Simulation summary

At the PBE+U level, the silver cobalt tin oxide AgCoSn2O6 [C222] shows a max. atomic spin moment ms of 3.000 Bohr magnetons.
At the PET-OMat-S (machine-learned potential) level, hcp Co [P6_3/mmc] (under biaxial strain of +1.6% in the (0001) plane) shows a min. optical phonon freq. at Γ (imag. as negative) of 150.8 cm^-1.
At the PBE+D3(BJ) level, ScSb3SeTe5 [Cm] shows a reciprocal of the direction-averaged inverse hole effective mass of 0.303 m_0.
At the DFT (PBE) level, BaMn3Sn6 intermetallic [Cmcm] shows a formation enthalpy of -0.1 eV atom⁻¹.
At the PBE+U level, Ni4OF6 [P6_3mc] shows a formation enthalpy of -1.9 eV atom⁻¹.
At the MACE-MPA-0 (machine-learned potential) level, Ru2Co5Ge2Si2 [P3m1] shows an elastic stiffness coefficient c44 of 44.56 GPa, a Poisson's ratio (Hill) of 0.372, a vL (polycrystal) of 5.570 km s⁻¹, a S-wave velocity of the polycrystalline material of 2.511 km s⁻¹ and a Debye temperature ΘD from the average sound velocity of 360.1 K.
At the DFT (PBE) level, TaSi5C5Sn [P3] shows a density of states N(E) averaged over approximately EF ± 0.4 eV of 0.237 states/eV per atom.
At the hybrid DFT (HSE06) level, Cu3NbSe3S [R3m] shows a theoretical minimum direct band gap of 2.792 eV.
At the AM05 level, the ruthenium tungsten oxide RuWO5 [Amm2] (sheared by +1.12% between the [010] and [001] axes) shows a density of states N(E) averaged over approximately EF ± 0.2 eV of 0.246 states/eV per atom.
At the PBEsol+D3(BJ) level, Li8S3O [Pm-3m] (under biaxial strain of +2.25% in the (001) plane) (remark: doubtful) shows a reciprocal of the direction-averaged inverse hole effective mass of 0.740 m_0.
According to HSEsol, the rubidium scandium oxide RbScO2 [P6_3/mmc] (under biaxial strain of -1.5% in the (0001) plane) has a theoretical minimum direct band gap of 5.517 eV.
At the vdW-DF-cx level, the gold thallium manganese oxide AuTlMn3O8 [Cm] shows a density of states N(E) averaged over approximately EF ± 0.4 eV of 0.248 states/eV per atom, a spin polarization ratio near the Fermi energy of 9.94 % and a max. atomic spin moment ms of 2.629 Bohr magnetons.
According to DFT (PBE), a two-dimensional crystal of BN (in-plane εxx = εyy = +1.5%) has an IP of 5.9 eV.
At the DFT (PBEsol) level, CoNi3Si8 [P4/mmm] shows a density of states N(E) averaged over approximately EF ± 0.4 eV of 0.205 states/eV per atom.
According to DFT (r2SCAN), CuAl2 intermetallic [P-3m1] has a density of states N(E) averaged over approximately EF ± 0.2 eV of 0.231 states/eV per atom.
According to r²SCAN+rVV10, the indium gallium arsenide InGa3As4 [Cc] (remark: doubtful: it includes the strain energy of another functional's geometry) has a formation enthalpy of -0.4 eV atom⁻¹.
According to DFT (r2SCAN), PbZrO3 [Amm2] (-1.6% uniaxial strain along [100]) has a CBM effective mass of 0.36 m_0.
At the SevenNet-l3i5 (machine-learned potential) level, the indium gallium aluminum oxide InGaAl2O6 [R3] shows a bulk modulus B0 of 193 GPa.
At the DFT (PBEsol) level, the magnesium zirconium tin oxide Mg4ZrSnO8 [P2/m] (under biaxial strain of +1.5% in the (001) plane) shows a mean atomic volume of 12 A^3/atom.
At the DFT (PBEsol) level, Na5LiSe6 [P-62m] (+1.6% uniaxial strain along [001]) shows an average lateral strain of -0.427 %.
According to DFT (PBEsol), Hf2ZrCN2 [C2/m] (C2/m order) has a formation enthalpy of -1.7 eV atom⁻¹.
At the DFT (PBEsol) level, thortveitite-type Mg2As2O7 [C2/m] shows a mean atomic volume of 12 A^3/atom. In experiments on Mg2As2O7 (C2/m), the volume is 11.77 Å³/atom (diffraction).
At the DFT (PBE) level, LaCoAl4 intermetallic [Pmma] shows a density of states N(E) averaged over approximately EF ± 0.4 eV of 0.309 states/eV per atom.
According to DFT-LDA, Hg3S2Se [C2] has a theoretical band gap of 0.8 eV.
According to DFT (PBE), Cs2PbGeCl6 [P4/mmm] has a theoretical minimum direct band gap of 1.359 eV.
At the DFT (r2SCAN) level, hcp Zr shows a min. optical phonon freq. at Γ (imag. as negative) of 89.49 cm^-1.
According to r²SCAN+rVV10, As3SbSe3Te3 [Pm] (remark: without LO-TO splitting) has a highest phonon wavenumber at q = 0 (without LO–TO splitting) of 230 cm^-1.
At the DFT (PBEsol) level, the copper scandium telluride CuScTe2 [R-3m] shows a formation enthalpy of -0.6 eV atom⁻¹.
According to r²SCAN0, SnSiC2 [P-4m2] has a theoretical band gap of 2.8 eV.
According to DFT (PBE), Hf2GeSiO8 [I-4] (under biaxial strain of -1.5% in the (110) plane) (remark: doubtful) has a strain-induced change in total energy of 5.689 meV atom⁻¹.
According to DFT (PBE), the tungsten titanium carbide WTi4C5 [R-3m] (under biaxial strain of +1% in the (10-10) plane) has a mean atomic volume of 10 A^3/atom.
At the DFT (PBEsol) level, GeCSi6 [Cm] shows a density of states N(E) averaged over approximately EF ± 0.2 eV of 0.064 states/eV per atom.